Calculated properties

Compound	Symmetry	System	Method	Remark	Result	experimental value
orthorhombic Mn2Fe3Ga3	Pmmm	-	r2SCAN	-	elastic shear modulus 58 GPa; Young's modulus E 148 GPa	-
rhombohedral antimony selenide	R-3m	-	r2SCAN+rVV10	-	elastic shear modulus 22 GPa; Young's modulus E 55 GPa	-
monoclinic metaboric acid (HBO2)	-	-	r2SCAN+rVV10	-	formation enthalpy -2.04 eV/atom	formation enthalpy = -2.058 eV/atom (II, monoclinic, single crystal, 298 K, solution calorimetry)
La16Ni8O33	I-4	-	r2SCAN	-	maximum local moment m_max 1.53 Bohr magnetons; net magnetization 0.00 T; spin polarization ratio at the Fermi energy (absolute value) 3 %; lowest energy among non-FM spin configurations, referenced to FM -22 meV per magnetic atom	-
ZrMoN2	P4/mmm	-	r2SCAN	-	incompressibility 258 GPa	-
orthorhombic BaO3	Aea2	-	r2SCANh	-	theoretical E_gap 4.06 eV	-
(HPOI3)(AsF6)	Pnma	-	diffusion Monte Carlo on cohesion (with LDA's fixed nodes, against r2SCAN+rVV10)	-	change in cohesive energy on going from DFT to diffusion QMC -0.11 eV/atom	-
Mn2Fe3Al4	P-3m1	-	r2SCAN	not an altermagnet	maximum spin polarization of the current over all directions 0.00 %; largest altermagnetic splitting between spin-up and spin-down bands 0.00 eV; average AM spin splitting 0.000 eV	-
orthorhombic MoCoSi(012)	Pnma	-	r2SCAN	-	surface energy γ 2.65 J/m^2	-
tetragonal Cs2MgH4	I4/mmm	-	r2SCAN	-	mean atomic volume 19.5 Å³ per atom	Cs2MgH4 (Pnma): volume = 23.59 Å³/atom (diffraction)
Cu3MgFe2O8	R-3m	(11-20) surface	r2SCAN	-	electron work function 5.42 eV	-
Zr6CoAl2	P-62m	-	r2SCAN	the magnetic order is undecided	maximum local moment m_max 0.11 Bohr magnetons; net magnetization 0.08 T; spin polarization ratio at the Fermi energy (absolute value) 12 %; lowest energy among non-FM spin configurations, referenced to FM 3 meV per magnetic atom	-
angelellite (Fe4O3(AsO4)2)	-	-	PBEsol+DMFT at 600 K, paramagnetic	-	max. local √⟨m_z²⟩ (DMFT) 4.75 Bohr magnetons; largest long-time local moment (z component, paramagnetic DMFT) 4.73 Bohr magnetons; paramagnetic DFT+DMFT gap 3.7 eV	-
cubic BaFeO3	Pm-3m	-	PBEsol	-	elastic shear modulus 101 GPa; Young's modulus E 251 GPa	-
rhombohedral InGeSe	R-3m	-	vdW-DF-cx	-	net magnetic moment μ 0.00 μB per atom	-
orthorhombic Y3RuGe2	Pnma	-	r2SCAN	-	elastic shear modulus 40 GPa; Young's modulus E 103 GPa	-
rhombohedral YInSe3	R3m	-	HSE06	-	theoretical minimum direct band gap 1.49 eV	-
PdBi	P63/mmc	-	r2SCAN	-	formation enthalpy -0.30 eV/atom	-
Rb2CrSe3	Cmcm	double counting: fixed, kelvin: 600	r2SCAN+DMFT at 600 K with a fixed double counting, paramagnetic	-	DMFT gap in the paramagnetic phase 0.0 eV; largest long-time local moment (z component, paramagnetic DMFT) 2.32 Bohr magnetons; max. local √⟨m_z²⟩ (DMFT) 2.80 Bohr magnetons	-
trigonal Ge3Te2S(10-13)	P-3m1	-	r2SCAN+rVV10	perhaps lowered by a distortion	surface energy γ 0.30 J/m^2	-
RhZn7	Fm-3m	(331) surface	r2SCAN	-	surface energy γ 1.10 J/m^2	-
triclinic Sr3Sb2O6	P-1	-	r2SCAN	-	crystal density 5.07 g/cc; decomposition energy ΔEd (compound minus competing phases) 9 meV per atom; cohesive energy 4.92 eV/atom	-
orthorhombic Mn2Be3B2	Cmmm	-	r2SCAN	-	net magnetic moment μ 0.00 μB per atom	-
orthorhombic magnesium tetraboride (MgB4)	Pnma	wavelength: 638	HSE06 with independent particles, at long wavelengths	-	long-wavelength refractive index (HSE06-IPA) 3.09; zero-frequency IPA birefringence from the HSE06 band structure 0.451	-
cubic NaSrNiH6	F-43m	-	r2SCAN	-	formation enthalpy -0.38 eV/atom	-
Fe21O23	P1	-	r2SCAN+U+rVV10	-	mean atomic volume 10.3 Å³ per atom	-
LaCo9Si4	I4/mcm	-	r2SCAN	-	crystal density 7.49 g/cc; decomposition energy ΔEd (compound minus competing phases) -15 meV per atom; cohesive energy 5.04 eV/atom; density of states at the Fermi level 0.39 per eV per atom	-
monoclinic Zn2TeO5	C2/c	-	evGW0	-	theoretical E_gap 3.91 eV	-
orthorhombic chromium vanadate (CrVO4)	Cmmm	-	r2SCAN+U	-	volume expansion upon Li insertion 16.4 %; average Li intercalation voltage 2.57 V; energy above competing phases after full Li insertion 91 meV per atom; lithium atoms accommodated per host formula unit 2; mean lithium binding energy at interstitial sites 2.57 eV	-
hexagonal Hf9W4As	P63/mmc	-	PBEsol+DMFT at 600 K with a fixed double counting	-	proportion of states on the magnetic ions at the poorer edge of the DMFT band gap, defined as 0 if the gap is absent or set by a broad band 0.00 %	-
cubic Hg3Se2F2	I213	-	r2SCAN+rVV10	-	formation enthalpy -0.91 eV/atom	-
tetragonal YTaSi	P4/nmm	-	r2SCAN	-	net magnetic moment μ 0.22 μB per atom	-